First-principles data

When the rubidium gold iodide RbAuI₃ in C2/m is calculated with revPBE (remark: it relaxed far from the starting structure), the lattice parameter along the a axis is 13.555 angstrom, the b-axis length is 8.427 angstrom, the c lattice constant is 10.068 angstrom and the β angle is 108.62 degrees. Experimentally, it has a = 13.447, b = 7.873, c = 8.767 Å (single crystal, 200 K, single-crystal X-ray diffraction, on the paper's own axes).

When the Lu-Au compound LuAu₂ in I4/mmm is calculated with r²SCAN, the cohesive energy is 4.64 eV per atom.

When the barium indium selenide Ba₂In₂Se₅ in Pbca is calculated with PBE0, the volume is 31.6 Å^3/atom. Experiment gives it a volume of 30.57 Å³/atom (diffraction).

When the iron oxide Fe₄O₅ in Cmcm is calculated with LAK, the volume is 10.1 Å^3/atom. In the lab, it shows a volume of 9.94 Å³/atom (diffraction).

When blue vitriol (CuSO₄·5H₂O) is calculated with r²SCANh, the calculated min. direct gap is 3.35 eV.

We ran AM05 on PrAlO3 in R-3c and found that its lattice parameter along the a axis is 5.345 angstrom and its c lattice constant is 12.941 angstrom. Experimentally, it has a = 5.35, c = 13.047 Å (diffraction).

When the lutetium nickel silicide LuNiSi₃ in Cmmm is calculated with r²SCAN, the cohesive energy is 5.26 eV per atom.

When zircon-type ytterbium orthovanadate is calculated with rVV10, the ΔE_f is -2.93 eV per atom.

We ran HSE06+D3 on chalcopyrite copper gallium telluride and found that its bulk modulus B is 61 GPa. Measurements on CuGaTe2 (I-42d) find a bulk modulus of 44 GPa (chalcopyrite).

When cubic Laves phase Co₂Hf is calculated with rev-vdW-DF2, the lattice parameter along the a axis is 6.810 angstrom. In experiments on Co2Hf (Fd-3m), a = 6.918 Å (C15 Cu2Mg type).

When sulvanite-type copper niobium selenide is calculated with PBE+D3, the volume is 21.7 Å^3/atom.

We ran HSE on HgSO4 in Pmn21 and found that its ΔE_f is -1.07 eV per atom. In experiments on it, the formation enthalpy is -704 kJ/mol (orthorhombic).